DFT results

When Sn3Te4 [C2/m, no. 12] (P = 4.5 GPa) is calculated with TM, the density of states within about 0.2 eV of the Fermi level is 0.301 states/eV per atom.
We ran r²SCAN on In2Ir2La [I4/mmm, no. 139] and found that its volume is 22.2 Å³ per atom.
We ran r²SCAN on calcium disulphide [C2/c, no. 15] and found that its energy of formation is -1.55 eV per atom.
We ran PBEsol+DMFT on TiPt2Al4 [R-3m] (+1.5% biaxial strain in the (11-20) plane, other dimensions held) and found that its computed band gap is 0.00 eV.
When TiLa2GeO7 [Cmc2_1, no. 36] (shear strain of +1.5% between the [001] and [100] directions) is calculated with GGA-PBEsol, the energy relative to the unstrained cell is 1.059 meV/atom and the shear stress is 1.853 GPa.
When CuAuK4AsP [Cm, no. 8] (P = 2 GPa) is calculated with GGA-PBEsol (remark: doubtful), the hole mass (harmonic mean over directions) is 2.092 m_e.
When Ag3GeS4 [Pmn2_1, no. 31] (-1% strain applied along the [001] axis) is calculated with r²SCAN-L, the density of states within about 0.4 eV of the Fermi level is 0.634 states/eV per atom.
We ran GGA-PBEsol on GaAgMgBa [R3m, no. 160] (+3.6% strain applied along the [0001] axis) (remark: doubtful) and found that its energy relative to the unstrained cell is 4.889 meV/atom.
We ran GGA-PBEsol on Ga2In3BP6 [P3m1, no. 156] and found that its energy of formation is -0.09 eV per atom.
When Si2CGe [Cmm2, no. 35] (+3% strain applied along the [001] axis) is calculated with MACE-MPA-0 (machine-learned potential), the volume is 15.4 Å³ per atom.
When Mg5ZnSe3Te3 [P3m1] (-1.5% biaxial strain in the (11-20) plane) is calculated with HSE, the volume is 28.7 Å³ per atom.
When Mn2Li5Ga [Pbam] is calculated with GGA-PBEsol (remark: without LO-TO splitting), the top optical phonon is 419 cm⁻¹.
When Ga3Mn2 [P-3m1, no. 164] ((0001) in-plane biaxial strain of -3.6%, no out-of-plane cell relaxation) is calculated with GGA-PBEsol, the net moment is 0.60 μB per atom.
When LuKO2 [P6_3/mmc, no. 194] (P = 10 GPa) is calculated with GGA-PBEsol, the elastic constant C33 is 222.7 GPa, the elastic constant C44 is 58.43 GPa, the Poisson's ratio (Hill average) is 0.275, the longitudinal speed of sound in a polycrystal is 5.603 km/s, the transverse speed of sound in a polycrystal is 3.124 km/s and the elastic Debye temperature is 432.0 K.
When PbBiBa2S6 [P4/mmm, no. 123] is calculated with r²SCAN, the computed band gap is 0.00 eV.
When LaAgIn5 [P4/mmm] (-1.5% biaxial strain in the (001) plane) is calculated with GGA-PBEsol (remark: doubtful), the density of states within about 0.2 eV of the Fermi level is 0.432 states/eV per atom.
We ran PET-MAD-S 1.6 (machine-learned potential) on CoFeMn2 [Amm2, no. 38] ((001) in-plane biaxial strain of +1%, no out-of-plane cell relaxation) and found that its energy relative to the unstrained cell is 3.806 meV/atom and its mean in-plane stress, positive in tension is 5.867 GPa.
We ran r²SCAN on Sr3Ta2O8 [R-3m] (+1% uniaxial strain along [1-100]) (remark: doubtful) and found that its hole mass (harmonic mean over directions) is 2.267 m_e.
When ordered Mg0.5Zn0.5PbS2 [I-4, no. 82] is calculated with PET-OMat-S (machine-learned potential) (remark: doubtful: it relaxed to a cell whose proportions differ from the given one's by over 8%), the lowest optical phonon at the zone centre (negative if imaginary) is 38.83 cm⁻¹.
When Ti4AgAl5 [P4/mmm] (+2.4% uniaxial strain along [001]) is calculated with GGA-PBEsol, the volume is 15.9 Å³ per atom.
Measurements on C5H5NO3S (P21/c) at ambient pressure find a volume of 10.26 Å³/atom (298 K, diffraction). When C5H5NO3S [P21/c] (at 4 GPa) is calculated with r²SCAN+D3(BJ), the volume is 8.3 Å³ per atom.
When Sr2BiSbO4BrCl [Pm] (at 8 GPa) is calculated with GGA-PBEsol, the hole mass (harmonic mean over directions) is 1.104 m_e.
We ran rVV10 on TaNbPdSe6 [Cm] and found that its volume is 23.0 Å³ per atom.
When Cu4AgSn [C2] is calculated with TM (remark: doubtful: it includes the strain energy of another functional's geometry), the energy of formation is 0.01 eV per atom.